Computed values

DFT (r2SCAN) run on Cr5B4 (Immm), (010) surface finished: E_surf = 2.53 J m-2
hybrid DFT (HSE06) run on CdAg2O4 (I41/amd) finished: electron Fermi-surface complexity factor calculated with the HSE06 hybrid functional = 6.4, HSE06 conduction-band effective mass in the light-mass direction = 0.82 m0, HSE06 electron effective mass along the heaviest direction = 10.57 m0, minimum vertical separation between the two lowest conduction bands near the CBM (HSE06) = 0.00 eV, assured Fermi surface complexity factor for electrons from HSE06 = 6.4, assured HSE06 electron DOS effective mass = 4.11 m0
DFT (r2SCAN) run on Ba2Fe2O5 (dibarium ferrite) (P4/mmm), (111)-oriented surface (remark: may be polar) finished: E_surf = 0.82 J m-2
DFT (r2SCAN) run on GaSc2Si2 (P4/mbm), (201)-oriented surface finished: workfunction = 4.01 eV
hybrid DFT (HSE06) run on CdBaSiTe4 (Ama2) finished: calculated band gap = 1.63 eV
r²SCAN+rVV10 run on GaCuCOCl4 (P-1) finished: net spin moment = 0.00 μB/atom
r²SCAN+rVV10 run on VGaI2Br (Cmcm) finished: cell volume per atom = 29.9 Å³/atom
an estimate of Ce³⁺'s light (r²SCAN+U ΔSCF and a learned potential's force constants, scaled to measurement) run on Ba2LuH3O2 (Cccm) finished: estimated Ce³⁺ 5d–4f photoluminescence (PL) energy = 1.78 eV
DFT (r2SCAN) run on Hf2Ga4Sc3NaN10 (P3m1) finished: net spin moment = 0.00 μB/atom
DFT (r2SCAN) run on Hf4InS8 (P-3m1) finished: ΔEf = -1.64 eV atom⁻¹
the study of adsorption in HSE06+D4 (starting from r²SCAN's structures) run on Ti16Li7N24 (Pmmm), (001)-oriented surface finished: adsorption energy of chlorine from HSE06 with the D4 dispersion correction = 0.73 eV
r²SCAN+rVV10 run on SnGe5As2 (R3m) finished: cell volume per atom = 23.8 Å³/atom
DFT (r2SCAN) run on CaMgAl2Si2N6 (Pc), (011) surface (remark: may be polar) finished: E_surf = 2.04 J m-2
DFT (r2SCAN) run on Ir2Y6O (P21/c) (remark: the magnetic order is undecided) finished: net spin moment = 0.04 μB/atom
hybrid DFT (HSE06) run on Si2ON2 (Cmc21) finished: calculated direct gap Eg^dir = 6.60 eV
DFT (r2SCAN) run on GaCu3Mg2 (R-3m), (12-32)-oriented surface finished: workfunction = 4.08 eV